DFT results

| formula | space group | system | functional | remark | result | experimental value |
|---|---|---|---|---|---|---|
| YCd2AsSe2 | R3m | - | r2SCAN+rVV10 | - | calculated band-gap energy 1.24 eV | - |
| Li2P2Se6 | C2/m | - | r2SCAN+rVV10 | - | calculated direct gap Eg^dir 1.24 eV | - |
| Bi3SnO7 | C2221 | (130) slab | r2SCAN+rVV10 | - | surface formation energy 0.78 J m⁻² | - |
| Li2BaSnTe4 | I-42m | - | r2SCAN+rVV10 | - | formation energy per atom -1.06 eV per atom | - |
| Y3O2 | P-3m1 | - | r2SCAN meta-GGA | - | bulk modulus K 76 GPa | - |
| CaNiP2O7 | P21/c | - | r2SCAN+U | the magnetic order is undecided | maximum on-site magnetic moment 1.70 μ_B; μ_0M_s 0.09 T; E(lowest non-FM order) − E(FM) 0.0 meV per magnetic atom | - |
| Ca3SiO | R-3m | (11-20) slab | r2SCAN meta-GGA | - | ionization potential 2.01 eV | - |
| Rb3Sc2AlF12 | P-1 | no spin | r2SCAN meta-GGA | - | atomic volume 15.8 A^3/atom | - |
| Mg2Zr | P-3m1 | (0001) slab | DFT (PBEsol) | - | surface formation energy 0.73 J m⁻² | - |
| Ba2BiGaO6 | Fm-3m | - | r2SCAN meta-GGA | - | shear modulus 81 GPa; tensile modulus 203 GPa | - |
| NiAs-type vanadium(II) sulfide | - | spin-restricted | r2SCAN meta-GGA | - | atomic volume 13.2 A^3/atom | VS (P63/mmc): volume = 14.21 Å³/atom (diffraction) |
| InSn3 | P-4m2 | - | r2SCAN+rVV10 | - | theoretical density 7.15 g/cm3; signed distance to the hull of all other phases (positive above) 100 meV per atom; cohesive energy 3.16 eV per atom; Fermi-level density of states 0.48 per eV per atom | - |
| La2Y68Th3Mo11O144 | P1 | - | r2SCAN meta-GGA | - | magnetization M 0.00 Bohr magnetons per atom | - |
| B2ONF | Cmcm | - | r2SCAN meta-GGA | - | r2SCAN electronic dielectric constant 2.58 | - |
| Pt2GaSi | Pmn21 | (101) slab, slab: large | the study of adsorption in BEEF-vdW (on RPBE's structures) | - | BEEF-vdW error estimate for E_ads(O) 0.19 eV; BEEF-vdW ensemble standard deviation of the CO adsorption energy 0.13 eV; BEEF-vdW ensemble uncertainty in the adsorption energy difference between O and CO 0.27 eV | - |
| La3Th2Ge3 | P63/mcm | (10-12) slab | r2SCAN meta-GGA | - | surface formation energy 0.96 J m⁻² | - |
| Lu2GaAlO6 | P21/c | - | HSE06 hybrid DFT | - | clamped-ion dielectric permittivity ε(∞) 3.83; lowest zone-centre optical mode frequency 87 cm⁻¹; max. Gamma-point phonon frequency (incl. LO/TO splitting) 720 cm⁻¹ | - |
| Na2Ta5N8 | P2/c | (201) slab | r2SCAN meta-GGA | - | surface formation energy 1.14 J m⁻² | - |
| Hf2NbWC4 | P63/mmc | - | r2SCAN meta-GGA | - | atomic volume 11.5 A^3/atom | - |
| CsLi2Bi | R-3m | - | r2SCAN+rVV10 | - | elongation of the equilibrium crystal shape 1; equilibrium morphology flatness 1.22; Wulff area fraction of the main facet family 43 %; weighted surface energy of the Wulff shape 0.36 J m⁻²; formation energy E_f of 5 nm NPs -0.516 eV per atom; equilibrium morphology sphericity 0.93 | - |
| Na4Ag2MnCl8 | I4/mmm | gap: HSE06, wavelength: 589, thickness: 500 | r2SCAN+rVV10 | - | calculated Kane energy EP of the lowest direct interband transition 0.00 eV | - |
| K8HfNb7O24 | R3m | (11-20) slab | r2SCAN meta-GGA | - | surface formation energy 1.02 J m⁻² | - |
| MgAl2SiO6 | Cmcm | (110) slab | r2SCAN meta-GGA | - | surface formation energy 1.26 J m⁻² | - |
| barium aluminum niobate | P63mc | - | r2SCAN meta-GGA | - | bulk modulus K 158 GPa | - |